{"formula": "WAl₄", "sg": "P1, No. 1", "case": "neutral W-on-Al antisite (WAl) (site 6 of 7), 30-atom cell", "xc": "SCAN", "density of states N(E) averaged over approximately E_F ± 0.4 eV [states/eV per atom]": 0.296}
{"formula": "Fe₂B", "sg": "I4/mcm, No. 140", "xc": "DFT-PBEsol", "density of states N(E) averaged over approximately E_F ± 0.4 eV [states/eV per atom]": 0.867, "electron spin polarization in an energy window around E_F [%]": -6.24, "largest on-site spin moment [μ_B]": 1.651, "expt.": "ordered moment = 1.9 μB (tetragonal CuAl2-type, for Fe)"}
{"formula": "ZrSc₂Ru₃P₃", "sg": "Amm2, No. 38", "xc": "DFT-PBE", "density of states N(E) averaged over approximately E_F ± 0.4 eV [states/eV per atom]": 0.472}
{"formula": "ReMoP₂I₂", "sg": "Pmc2₁, No. 26", "xc": "r2SCAN+D3(BJ)", "density of states N(E) averaged over approximately E_F ± 0.4 eV [states/eV per atom]": 0.491}
{"formula": "SiGe", "sg": "Iba2", "xc": "DFT-r2SCAN", "remark": "doubtful", "density of states N(E) averaged over approximately E_F ± 0.4 eV [states/eV per atom]": 0.096}
{"formula": "SmMn₂Si₂", "sg": "I4/mmm, No. 139", "xc": "DFT-PBEsol", "remark": "doubtful", "density of states N(E) averaged over approximately E_F ± 0.4 eV [states/eV per atom]": 1.763, "electron spin polarization in an energy window around E_F [%]": 58.26}
{"formula": "Zr₂TiN₃", "sg": "Immm, No. 71", "case": "N-site O (ON) (site 1 of 2), 6.67% O", "xc": "DFT-PBEsol", "density of states N(E) averaged over approximately E_F ± 0.4 eV [states/eV per atom]": 0.389}
{"formula": "WReCo₂P₂", "sg": "Pmn2₁, No. 31", "xc": "DFT-PBEsol", "density of states N(E) averaged over approximately E_F ± 0.4 eV [states/eV per atom]": 0.695}
{"formula": "Nb₃CN₂", "sg": "P6̄m2, No. 187", "xc": "SCAN", "density of states N(E) averaged over approximately E_F ± 0.4 eV [states/eV per atom]": 0.407}
{"formula": "TiMoS₂Se₂", "sg": "P3m1, No. 156", "case": "S-site F (FS) (next to 3 Mo), 1 in 8", "xc": "DFT (LDA)", "remark": "doubtful", "density of states N(E) averaged over approximately E_F ± 0.4 eV [states/eV per atom]": 0.332}
{"formula": "GaB₅P₃As₃", "sg": "P3m1, No. 156", "case": "B-site Pb (PbB) (site 3 of 5), 1 in 15", "xc": "DFT (LDA)", "density of states N(E) averaged over approximately E_F ± 0.4 eV [states/eV per atom]": 0.110}
{"formula": "Ge₃Si₂C", "sg": "P3m1, No. 156", "case": "neutral C monovacancy (VC), 24-atom cell", "xc": "DFT-r2SCAN", "density of states N(E) averaged over approximately E_F ± 0.4 eV [states/eV per atom]": 0.178}
{"formula": "δ′-Ti₂N", "xc": "rSCAN", "density of states N(E) averaged over approximately E_F ± 0.4 eV [states/eV per atom]": 0.443}
{"formula": "In", "sg": "R-3m", "xc": "vdW-DF-cx", "density of states N(E) averaged over approximately E_F ± 0.4 eV [states/eV per atom]": 0.452}
{"formula": "MgAgSb", "sg": "F4̄3m, No. 216", "case": "Sb-site S (SSb), 1 in 8", "xc": "DFT-PBEsol", "density of states N(E) averaged over approximately E_F ± 0.4 eV [states/eV per atom]": 0.195}
{"formula": "Fe₅Co₄Pt", "sg": "P4/mmm, No. 123", "case": "Co-site Ni (NiCo) (13-fold site), 12.5% Ni", "xc": "DFT-PBE", "density of states N(E) averaged over approximately E_F ± 0.4 eV [states/eV per atom]": 0.761, "electron spin polarization in an energy window around E_F [%]": -57.75, "total spin magnetic moment of the cell [μ_B]": 41.44, "largest on-site spin moment [μ_B]": 2.916}
{"formula": "Al₄HfZrC₅", "sg": "Cm, No. 8", "case": "Al-site Sn (SnAl) (site 2 of 4), 1 in 12", "xc": "DFT-PBE", "density of states N(E) averaged over approximately E_F ± 0.4 eV [states/eV per atom]": 0.102}
{"formula": "LaAuSb₂", "sg": "P4/nmm, No. 129", "case": "La-site Y (YLa), 25% Y", "xc": "SCAN", "density of states N(E) averaged over approximately E_F ± 0.4 eV [states/eV per atom]": 0.274}
{"formula": "ullmannite NiSbS", "case": "Sb-site Pb (PbSb), 25% Pb", "xc": "DFT-r2SCAN", "density of states N(E) averaged over approximately E_F ± 0.4 eV [states/eV per atom]": 0.454}
{"formula": "Ta₃W₃N₄", "sg": "P4mm, No. 99", "xc": "DFT-PBEsol", "density of states N(E) averaged over approximately E_F ± 0.4 eV [states/eV per atom]": 0.302}
{"formula": "rock-salt HfC", "sg": "Fm-3m", "xc": "SCAN", "density of states N(E) averaged over approximately E_F ± 0.4 eV [states/eV per atom]": 0.125}
{"formula": "VW₂NbS₈", "sg": "Pmm2, No. 25", "case": "S-site P (P_S) (site 3 of 4), 1 in 16", "xc": "vdW-DF", "density of states N(E) averaged over approximately E_F ± 0.4 eV [states/eV per atom]": 0.389, "electron spin polarization in an energy window around E_F [%]": -16.41, "total spin magnetic moment of the cell [μ_B]": 3.089, "largest on-site spin moment [μ_B]": 1.059}
{"formula": "MoReS₃Te", "sg": "P3m1, No. 156", "case": "S-site Cl (ClS) (site 3 of 3), 8.33% Cl", "xc": "DFT (LDA)", "density of states N(E) averaged over approximately E_F ± 0.4 eV [states/eV per atom]": 0.438}
{"formula": "W2GeSi3", "sg": "P2/m", "xc": "WC", "density of states N(E) averaged over approximately E_F ± 0.4 eV [states/eV per atom]": 0.160}
{"formula": "PbGeCSi", "sg": "R3m, No. 160", "case": "neutral C monovacancy (VC), 28-atom cell", "xc": "DFT-r2SCAN", "density of states N(E) averaged over approximately E_F ± 0.4 eV [states/eV per atom]": 0.199}
{"formula": "TiNiCuZn", "sg": "P4mm, No. 99", "case": "Ni-site Fe (FeNi), 25% Fe", "xc": "DFT-PBEsol", "density of states N(E) averaged over approximately E_F ± 0.4 eV [states/eV per atom]": 0.730}
{"formula": "Ti₇C₃N₄", "sg": "R3m, No. 160", "xc": "r2SCAN+rVV10", "density of states N(E) averaged over approximately E_F ± 0.4 eV [states/eV per atom]": 0.307}
{"formula": "Ru2CoCuAl8", "sg": "P4/mmm", "xc": "DFT-r2SCAN", "density of states N(E) averaged over approximately E_F ± 0.4 eV [states/eV per atom]": 0.318, "modulus of rigidity (Hill average) [GPa]": 74.71, "VRH Young's modulus [GPa]": 187.5, "maximum phonon frequency at Γ (simulation cell) [1/cm]": 458.0}
{"formula": "TaNbCo₆", "sg": "P4/mmm, No. 123", "xc": "DFT-PBEsol", "remark": "doubtful: the average over energy may be far from the value at the Fermi level itself, and can even change the other way", "density of states N(E) averaged over approximately E_F ± 0.4 eV [states/eV per atom]": 1.105}
{"formula": "FeSb3", "sg": "Im-3", "case": "Sn substituting for Sb, 1 in 24", "xc": "DFT-PBE", "density of states N(E) averaged over approximately E_F ± 0.4 eV [states/eV per atom]": 0.700, "electron spin polarization in an energy window around E_F [%]": -58.02, "total spin magnetic moment of the cell [μ_B]": 6.592, "largest on-site spin moment [μ_B]": 1.006}
{"formula": "Hf₃Ni₂Si₃", "sg": "Cmcm, No. 63", "case": "neutral Hf monovacancy (VHf) (16-fold site), 48-atom cell", "xc": "DFT (LDA)", "density of states N(E) averaged over approximately E_F ± 0.4 eV [states/eV per atom]": 0.529}
{"formula": "ZrWSi", "sg": "P6̄2m, No. 189", "xc": "DFT-r2SCAN", "remark": "doubtful", "density of states N(E) averaged over approximately E_F ± 0.4 eV [states/eV per atom]": 0.801}